Computed values

Compound  Symmetry  Functional  Computed bandgap energy [eV]  observed
In2PtLi  Fm-3m  r²SCAN  0.0  -
BaGaSiH  P3m1  HSE06  1.0  -
wolframite-type scandium tantalate  -  GW (G0W0 from r²SCAN)  6.3  -
CoCa15S16  I4/mmm  HSE06  2.8  -
Zn16SeS15  I-43m  HSE06  3.3  -
Zn16OS15  I-43m  HSE06  3.0  -
Ga16PN15  P3m1  r²SCANh  2.1  -
orthorhombic OsB2  Pmmn  r²SCAN+rVV10  0.0  band gap = 0 eV (a metal, no gap)